First-principles data

With HSE06, we obtain for zirconium monogermanide in Cmcm ((001) biaxial strain, ε = -1.5%) a volume of 18.3 Å³/atom.
Calculations on ruthenium dioxide in Pa-3 with PET-OMAD-S (machine-learned potential) yield a volume of 9.3 Å³/atom. In the lab, RuO2 (P42/mnm) shows a volume of 10.45 Å³/atom (diffraction).
Calculations on MoNbCN in R3m with r2SCAN yield a volume of 10.8 Å³/atom.
With LDA, we obtain for Ru3Ti in Pm-3m a volume of 13.5 Å³/atom.
Calculations on CaCuO2 in P4/mmm with SOGGA yield a volume of 11.5 Å³/atom.
With AM05, we obtain for Nb3Ru in Pm-3n a volume of 16.5 Å³/atom.
Calculations on Pd3LiCa8 in P422 with PBEsol yield a volume of 27.7 Å³/atom.
With rev-vdW-DF2, we obtain for NbZr in P4/nmm a volume of 20.2 Å³/atom.
Calculations on CuMgP in P63mc with MS1 yield a volume of 14.8 Å³/atom.
With LDA, we obtain for La2BaSe3 in P-3m1 a volume of 28.8 Å³/atom.
Calculations on BiHgMgLi in F-43m with r2SCAN yield a volume of 22.8 Å³/atom.
Calculations on L21 InAg2Sc with r2SCAN-L yield a volume of 19.4 Å³/atom. In experiments on it, the volume is 18.97 Å³/atom (diffraction).
With r2SCAN+D3(BJ), we obtain for AlIn3ScN5 in R3m (under uniaxial strain of +3% in the [1-100] direction) a volume of 14.3 Å³/atom.
Calculations on MoTaSi in Ima2 with r2SCAN yield a volume of 15.2 Å³/atom.
With rigid-ion Morse (force field), we obtain for strontium metasilicate in Pm-3m (under uniaxial strain of +1.5% in the [110] direction) a volume of 10.5 Å³/atom. Measurements on unstrained SrSiO3 (C2/c) find a volume of 14.92 Å³/atom (293 K, diffraction).
Calculations on InSc3O6 in P-3m1 with SevenNet-l3i5 (machine-learned potential) yield a volume of 12.9 Å³/atom.
Calculations on barium metaniobate in Pbam with PBEsol yield a volume of 13.7 Å³/atom. Experimentally, BaNb2O6 (P21/c) has a volume of 13.86 Å³/atom (diffraction).
Calculations on AlIr2ZrY in I-4m2 with r2SCAN yield a volume of 19.9 Å³/atom.
Calculations on GaCsSbH in P3m1 with LDA yield a volume of 26.4 Å³/atom.
Calculations on Al3La2Ge in Pmm2 with PBEsol yield a volume of 23.7 Å³/atom.
Calculations on SnAlW3Nb3 in R3 with HSE06 yield a volume of 16.8 Å³/atom.
With r2SCAN+SOC, we obtain for ordered Sn0.125Ge0.625Si0.25 in Amm2 a volume of 23.5 Å³/atom.
With HISS, we obtain for HfPd2Cu in I4/mmm a volume of 15.3 Å³/atom.
With r2SCAN+rVV10, we obtain for InIr2Mg in Fm-3m a volume of 15.7 Å³/atom.